DFT results

With r2SCAN+rVV10 with HSE06 band edges, we obtain for cubic LaP(100) on an orthorhombic PtGeSe(010) substrate a ΔE_v (LaP relative to PtGeSe) of 0.737 eV and a ΔE_c (LaP relative to PtGeSe) of -0.0862 eV.

With r2SCAN+rVV10, we obtain for I4/mmm TiAl3(001) on I4/mcm AgAuF4(100) a shortest distance across the interface of 1.81 angstrom and an interface dipole of -1.87 eV.

With r2SCAN+rVV10, we obtain for Td-WTe₂(001) deposited on rhombohedral LaSb₅O₁₂(101̄1) a shortest distance across the interface of 1.91 angstrom and an interface dipole of -2.13 eV.

Calculations on brannerite-type ZnV₂O₆ with HSE06 yield a calculated direct band gap of 3.85 eV. Experiment gives it a smallest direct gap of 2.6 eV (powder, diffuse reflectance).

With r2SCAN+rVV10, we obtain for monolayer Bi2Te3 on ZrN(100) a rigid work of separation of 1.17 J m-2, a height of the monolayer above the substrate surface of 2.98 angstrom, a work function Φ of the contact of 2.17 eV and an E_vac(with sheet) − E_vac(without sheet) of 1.86 eV.

With HSE06+SOC, we obtain for the InP/In₀.₅₆₂₅Ga₀.₄₃₇₅As₀.₈₁₂₅P₀.₁₈₇₅ heterojunction on a (001) In₀.₅₆₂₅Ga₀.₄₃₇₅As₀.₈₁₂₅P₀.₁₈₇₅ substrate a ΔE_c (In₀.₅₆₂₅Ga₀.₄₃₇₅As₀.₈₁₂₅P₀.₁₈₇₅ relative to InP) of -0.220 eV, a ΔE_v (InP relative to In₀.₅₆₂₅Ga₀.₄₃₇₅As₀.₈₁₂₅P₀.₁₈₇₅) of -0.357 eV, a calculated bandgap of InP of 1.39 eV and a calculated bandgap of In₀.₅₆₂₅Ga₀.₄₃₇₅As₀.₈₁₂₅P₀.₁₈₇₅ of 0.815 eV.

Calculations on Fm-3m PaAs(100) on F-43m BeTe(110), fit 2 with r2SCAN+rVV10 with HSE06 band edges (remark: this method failed a lab check: a barrier's change between two metals on one substrate) yield an n-type barrier height of 1.14 eV and a p-type barrier height of 1.24 eV.

Calculations on a film of Ni(111) on Mg₂SiO₄(100) (olivine type) with r2SCAN+rVV10 with HSE06 band edges yield an n-type barrier height of 3.76 eV.